Calculated properties

When rhombohedral SnPbSSe (R3m, no. 160) is calculated with DFT (PBEsol) (remark: without LO-TO splitting), the highest zone-center phonon frequency is 186 cm⁻¹.
We ran PET-OMat-S (machine-learned potential) on tetragonal AlIn₄P₅ (I4̄, no. 82) (remark: without LO-TO splitting) and found that its highest zone-center phonon frequency is 397 cm⁻¹.
When tetragonal Ag₄H₃F (I4/mmm, no. 139) is calculated with hybrid DFT (HSE06) (remark: without LO-TO splitting), the highest zone-center phonon frequency is 1723 cm⁻¹.
We ran Tersoff (force field) on wurtzite GaAs (P63mc) (-1.5% biaxial strain in the (11-20) plane) (remark: without LO-TO splitting) and found that its highest zone-center phonon frequency is 358 cm⁻¹. Measurements on GaAs (P63mc) find a highest zone-centre phonon of 267 cm⁻¹ (nanostructure, Raman scattering at room temperature).